DFT results

[SCAN] ZnCuZrMg (space group F-43m, no. 216): electronic density of states near the Fermi level (within about 0.2 eV) = 0.385 states/eV per atom, average Fermi velocity = 6.409 10⁵ m/s
[HSE06 hybrid DFT] CoPtSe4 (space group P2/m), -3% uniaxial strain along [010]: electronic density of states near the Fermi level (within about 0.2 eV) = 0.254 states/eV per atom
[r2SCAN meta-GGA] Pd4TaW (space group P4/mmm, no. 123): electronic density of states near the Fermi level (within about 0.2 eV) = 0.700 states/eV per atom, direction-averaged Drude plasma frequency = 6.090 eV, ħω_p,ab = 6.695 eV, intraband plasma energy for polarisation parallel to the c axis = 4.649 eV, directionally averaged resistivity–mean free path product = 7.999 10⁻¹⁶ Ω m², ρλ figure of merit for basal-plane transport = 6.763 10⁻¹⁶ Ω m²
[r2SCAN meta-GGA] MgCeSn (space group I4/mmm), +2% biaxial strain in the (100) plane: electronic density of states near the Fermi level (within about 0.2 eV) = 0.465 states/eV per atom, DOS spin polarization near E_F = 42.63 %, largest on-site spin moment = 1.057 μ_B, energy difference ΔE with respect to the unstrained lattice = 6.789 meV/atom, average in-plane stress (tensile positive) = 1.884 GPa [observed: unstrained MgCeSn (Pnma): ordered moment = 1.45 μB (for Ce, 2 K, neutron powder diffraction)]
[HSE06 hybrid DFT] Ca2AuZn3 (space group R-3m): electronic density of states near the Fermi level (within about 0.2 eV) = 0.470 states/eV per atom
[r2SCAN meta-GGA] Sn4Rh4CaSr (space group Cmmm, no. 65), ε_[001] = -1.5%, uniaxial: electronic density of states near the Fermi level (within about 0.2 eV) = 0.361 states/eV per atom, energy difference ΔE with respect to the unstrained lattice = 2.066 meV/atom, uniaxial normal stress (compression negative) = -1.973 GPa
[HSE06 hybrid DFT] InPdPt (space group C2/m, no. 12), shear strain of +3.6% between the [010] and [001] directions: electronic density of states near the Fermi level (within about 0.2 eV) = 0.242 states/eV per atom, energy difference ΔE with respect to the unstrained lattice = 4.380 meV/atom, shear component of the stress tensor = 2.387 GPa
[SCAN] W3MoRu2 (space group P4/mmm), on the lattice of Nb3MoRu2: electronic density of states near the Fermi level (within about 0.2 eV) = 1.256 states/eV per atom
[GGA-PBEsol] Mo3W5 (space group Im-3m, no. 229), lattice parameters set to Ta5Mo3 values: electronic density of states near the Fermi level (within about 0.2 eV) = 0.509 states/eV per atom
[r2SCAN+D4] cubic lanthanum dihydride, ε_biax = +3% in the (110) plane: electronic density of states near the Fermi level (within about 0.2 eV) = 0.315 states/eV per atom, average Fermi velocity = 5.208 10⁵ m/s, direction-averaged Drude plasma frequency = 3.891 eV, directionally averaged resistivity–mean free path product = 17.67 10⁻¹⁶ Ω m², energy difference ΔE with respect to the unstrained lattice = 11.47 meV/atom, average in-plane stress (tensile positive) = 3.918 GPa [observed: LaH2 (Fm-3m): plasma energy = 3.88 eV (film, ellipsometry)]
[optB88-vdW] 4H-silver (space group P6_3/mmc, no. 194): electronic density of states near the Fermi level (within about 0.2 eV) = 0.274 states/eV per atom, average Fermi velocity = 13.92 10⁵ m/s
[GGA-PBEsol] AlMg2Y3 (space group P4/mmm, no. 123): electronic density of states near the Fermi level (within about 0.2 eV) = 0.974 states/eV per atom, isotropic shear modulus μ (Hill approximation) = 28.52 GPa, Young's modulus (Voigt–Reuss–Hill average) = 72.04 GPa, stiffness matrix element C11 = 68.23 GPa, stiffness matrix element C12 = 39.99 GPa, stiffness matrix element C13 = 43.66 GPa
[r2SCAN-L] β-molybdenum diboride: electronic density of states near the Fermi level (within about 0.2 eV) = 0.326 states/eV per atom
[GGA-PBEsol] LaYSiSe (space group R3m), on the lattice of LaYGeSe: electronic density of states near the Fermi level (within about 0.2 eV) = 0.317 states/eV per atom, average Fermi velocity = 3.600 10⁵ m/s, direction-averaged Drude plasma frequency = 1.950 eV, ħω_p,ab = 2.117 eV, intraband plasma energy for polarisation parallel to the c axis = 1.563 eV, directionally averaged resistivity–mean free path product = 52.60 10⁻¹⁶ Ω m²
[r2SCAN meta-GGA] CdSc2Si2 (space group P4/mbm, no. 127): electronic density of states near the Fermi level (within about 0.2 eV) = 0.331 states/eV per atom
[r2SCAN+rVV10] Ta2Si (ditantalum silicide) (space group I4/mcm, no. 140), ε_biax = +2.4% in the (110) plane: electronic density of states near the Fermi level (within about 0.2 eV) = 0.517 states/eV per atom
[HISS+SOC] TiGe (space group P6_3/mmc, no. 194): electronic density of states near the Fermi level (within about 0.2 eV) = 0.135 states/eV per atom
[r2SCAN meta-GGA] Al3NiLa (space group I-4m2, no. 119): electronic density of states near the Fermi level (within about 0.2 eV) = 0.539 states/eV per atom
[HSEsol] LaAu4Sn (space group P6/mmm) (remark: doubtful: the k-mesh, or the interpolation on it, may be too coarse): electronic density of states near the Fermi level (within about 0.2 eV) = 0.409 states/eV per atom
[r2SCAN+SOC] Ta2Se3 (space group P2_1/m, no. 11), ε_biax = +1.2% in the (100) plane: electronic density of states near the Fermi level (within about 0.2 eV) = 0.384 states/eV per atom
[r2SCAN+D3(BJ)+SOC] Nb2CSe2 (space group R-3m, no. 166): electronic density of states near the Fermi level (within about 0.2 eV) = 0.210 states/eV per atom
[r2SCAN meta-GGA] CrMn2Pd (space group Fm-3m): electronic density of states near the Fermi level (within about 0.2 eV) = 0.781 states/eV per atom, average Fermi velocity = 2.462 10⁵ m/s, DOS spin polarization near E_F = -4.06 %, largest on-site spin moment = 4.154 μ_B
[GGA-PBEsol] Zn4Rh2La (space group I4/mmm, no. 139): electronic density of states near the Fermi level (within about 0.2 eV) = 0.539 states/eV per atom, isotropic shear modulus μ (Hill approximation) = 43.29 GPa, Young's modulus (Voigt–Reuss–Hill average) = 116.9 GPa, stiffness matrix element C11 = 192.2 GPa, stiffness matrix element C12 = 124.9 GPa, stiffness matrix element C13 = 72.76 GPa
[WC] MgPd3Au2 (space group P-3m1): electronic density of states near the Fermi level (within about 0.2 eV) = 0.234 states/eV per atom